First-principles data

| Formula | Space group | Case | lab value | Functional | Remark | Result |
|---|---|---|---|---|---|---|
| TaMo7 | C2/m | at 4 GPa | - | LDA | - | volume per atom 15.0 Å^3/atom |
| Ga4NAs3 | No. 156 | - | - | PET-OMat-S (machine-learned potential) | - | volume per atom 20.7 Å^3/atom |
| hcp zirconium | - | - | volume = 23.28 Å³/atom (diffraction) | PET-MAD-S 1.6 (machine-learned potential) | - | volume per atom 23.6 Å^3/atom |
| Hf2ZrTiO8 | No. 6 | biaxial ε∥ = -2.4%, (001) plane | - | PBEsol | - | electron band mass 3.84 m0 |
| ordered Co3As0.5P0.5 | No. 5 | - | - | PET-OMat-S (machine-learned potential) | - | volume per atom 11.3 Å^3/atom |
| fcc elemental tin | - | - | Sn (I41/amd): volume = 27.05 Å³/atom (diffraction) | PET-OMat-S (machine-learned potential) | - | volume per atom 28.0 Å^3/atom |
| Sc2HfSiO7 | No. 8 | - | - | r²SCANh | - | calculated minimum direct band gap 6.120 eV |
| Sn3Si5 | R3m | - | - | GFN1-xTB (tight binding) | - | Voigt–Reuss–Hill shear modulus 26.02 GPa; aggregate Young's modulus Y (VRH) 68.99 GPa; c11 98.36 GPa; c12 44.15 GPa; c13 46.36 GPa; c33 128.3 GPa |
| molysite (FeCl3) | R-3 | - | ordered moment = 4.3 μB (for Fe, 4.2 K) | r2SCAN | - | maximum site-projected spin moment 3.947 μ_B |
| LiF2 | - | freestanding sheet, same cell size and shape as AgF2 | - | HSEsol | doubtful: this k-mesh is coarse for a metal | work function Φ 8.27 eV |
| H2CdO2 | No. 8 | - | volume = 9.85 Å³/atom (diffraction) | LDA | - | volume per atom 9.4 Å^3/atom |
| ordered Sn3P0.5As1.5 | No. 166 | same cell size and shape as Cd6PAs3 | - | PBEsol | doubtful | DOS near EF (about ±0.2 eV) 0.349 states/eV per atom |
| MgSnO2 | No. 99 | - | - | LDA | - | formation energy per atom -2.08 eV per atom |
| TiBiFe2O6 | No. 146 | - | - | HSE06 | not the ground state | maximum site-projected spin moment 3.967 μ_B |
| Cd5ZnS5Se | P2 | +1.5% uniaxial strain along [001] | - | r2SCAN | - | electron band mass 0.15 m0 |
| PtCu5 | No. 12 | - | - | WC | - | DOS near EF (about ±0.2 eV) 0.312 states/eV per atom |